Computed values

HSEsol gives ordered Mg0.25Cd0.75SiAs2 in P1, No. 1 a theoretical least direct gap of 1.83 eV, a theoretical band gap with spin-orbit coupling of 1.76 eV, a density of 4.78 g/cm³ and an energy above competing phases of 3 meV/atom.

B3LYP gives Ti9Sn4O26 in C2/m a formation energy of -2.8 eV per atom.

DFT-r2SCAN gives Ti6Ge2N9 in R-3m a net magnetic moment of 0.0 μB per atom.

DFT-r2SCAN predicts that a (10-11)-oriented Sc3AsSe2 surface in R-3m, No. 166 has a surface energy of 1.1 J/m².

a photodiode's simulation (drift-diffusion, with HSE06's gap and AMSET on r2SCAN's bands) predicts that PbSn2O5 in Pbam (wavelength: 355, thickness: 2000, diameter: 80, bias: 5, gap: HSE06, bands: semilocal) has a photodiode bandwidth of 1.68 GHz, a quantum efficiency at 355 nm of 100 %, a bandwidth-efficiency product of 1.68 GHz and a saturation current density of 275.8 A/cm².

DFT-HSE06 gives ZnSiN2 in I-42d a formation energy of -0.9 eV per atom.

DFT-r2SCAN gives In4RaSe7 in Pc, No. 7 a net magnetic moment of 0.0 μB per atom.

DFT-PBEsol gives a (001)-oriented MoZr2N2 surface in I4/mmm, No. 139 a surface energy of 1.6 J/m².

DFT-r2SCAN predicts that AlTl3F6 in R-3, No. 148 has a net magnetic moment of 0.0 μB per atom.

linear response in r2SCAN predicts that ordered ScSe0.75S0.25 in R-3m, No. 166 (spin-orbit: if heavy) has an electron-phonon coupling λ of 0.62.

DFT-HSE06 predicts that normal spinel Ga2MgO4 has a density-of-states mass of the electrons in HSE06 of 0.31 mₑ, a complexity factor of the electrons in HSE06 of 1, an electron mass in HSE06, in the lightest direction of 0.31 mₑ, an electron mass in HSE06, in the heaviest direction of 0.31 mₑ, a least vertical distance from the electrons' band to the next, near its edge, in HSE06 of 2.88 eV and an assured complexity factor of the electrons in HSE06 of 1.

HSE06+D3 predicts that KO2 in C2/c, No. 15 has a formation energy of -0.9 eV per atom. Experiment gives KO2 (I4/mmm) a formation enthalpy of -284.9 kJ/mol (298.15 K, National Bureau of Standards evaluation of measured thermochemical data).

DFT-r2SCAN gives the (110) surface of TlSb2O6 in P42/mnm a surface energy of 0.5 J/m².

Eliashberg theory (on r2SCAN's linear response, with PBEsol's spin-orbit correction) gives Si2Te3 in R-3m, No. 166 (spin-orbit: if heavy) a superconducting temperature by isotropic Eliashberg theory of 4.6 K, a superconducting temperature by anisotropic Eliashberg theory in r2SCAN, with any correction for spin-orbit coupling of 4.7 K, an electron-phonon coupling λ of 0.85, a logarithmic mean energy of the phonons that couple in r2SCAN, with any correction for spin-orbit coupling of 9.7 meV, a Sommerfeld coefficient γ in r2SCAN, with any correction for spin-orbit coupling of 10.47 mJ/(mol K²) and a London penetration depth without defects in r2SCAN, with any correction for spin-orbit coupling of 69 nm.

DFT-r2SCAN predicts that Pt3LaSe4 in Pm-3n, No. 223 has a bulk modulus of 108 GPa.

DFT-r2SCAN gives Zr8Sc19N26 in Fm-3m, No. 225 a formation energy of -2.1 eV per atom.

DFT-r2SCAN gives a (10-10)-oriented K6O surface in P6_3/m, No. 176 (remark: perhaps lowered by a distortion) a surface energy of 0.1 J/m².

DFT-r2SCAN predicts that Nb2Ti in I4/mmm, No. 139 has a volume of 18 Å³ per atom.

r2SCAN+U predicts that Hg3CuO4 in C2/c, No. 15 has a largest atomic moment of 0.64 μB, a magnetisation of 0.00 T and a lead of parallel spins over the best other order of -8 meV per magnetic atom.

r2SCAN+rVV10 gives Nb7HTe2 in Imm2 a volume of 19 Å³ per atom.

r2SCAN+rVV10 with the gap of HSE06, with independent particles gives PtSiS in Pca2_1, No. 29 a film's extinction coefficient k at 248 nm of 2.88 and a film's refractive index n at 248 nm of 2.62.

DFT-r2SCAN predicts that OsRuRe8 in C2, No. 5 has a bulk modulus of 386 GPa.

phonons alone in r2SCAN, at 300 K gives Sc3Al8Ge in C2/m a mean free path of electrons at 300 K in r2SCAN of 13.2 nm.

r2SCAN, for the best-conducting or the mean polarisation gives Cr3Na5O6 in R-3m, No. 166 (wavelength: 633, thickness: 10) an energy of the lowest plasmon for the best-conducting or the mean polarisation of 1.96 eV and a photon energy at which transitions between bands give an ε2 of 1 for the best-conducting or the mean polarisation of 0.58 eV.

DFT-r2SCAN gives MoV4TiSi2 in P-4m2, No. 115 a bulk modulus of 202 GPa.

anisotropic Eliashberg theory in r2SCAN gives NaC6 in R3m (spin-orbit: if heavy) a superconducting temperature by anisotropic Eliashberg theory in r2SCAN, with any correction for spin-orbit coupling of 39.7 K.

DFT-r2SCAN gives SiPS in Pnna a density of 2.27 g/cm³ and a cohesive energy of 4.12 eV/atom.

r2SCAN+rVV10 predicts that AlNaK2H2F4 in I4/mmm, No. 139 has a volume of 13 Å³ per atom.

DFT-r2SCAN predicts that Y3Sb5O12 in I-43m has a net magnetic moment of 0.0 μB per atom.

r2SCAN+rVV10 gives InSi2P in P2_1, No. 4 a volume of 22 Å³ per atom.

DFT-PBEsol predicts that a (111)-oriented Ga6Rh surface in Ccce, No. 68 has a work function of 4.3 eV.

r2SCAN+rVV10 gives LiCuB3N3I2 in P2 a formation energy of -1.1 eV per atom.